crystal, symmetry, case, method, remark, result, measured
Cd3Zn2STe4, Cm, "biaxially strained by -3.6% in the (010) plane, cell otherwise fixed", PET-MAD-S 1.6 (machine-learned potential), without LO-TO splitting, highest Γ-point phonon frequency 314 cm⁻¹, -
IrPtRu2Ni4Si4, I4mm, -, PET-OMat-S (machine-learned potential), -, volume 12.5 Å^3/atom, -
RbKBaSrBr6, R3, -, DFT (LDA), doubtful: it relaxed to a cell whose proportions differ from the given one's by over 8%, E_form -2.47 eV per atom, -
PbZrO3, Imma, -, DFT-PBEsol, -, volume 14.0 Å^3/atom, "PbZrO3 (Pbam): volume = 14.27 Å³/atom (100 K, diffraction)"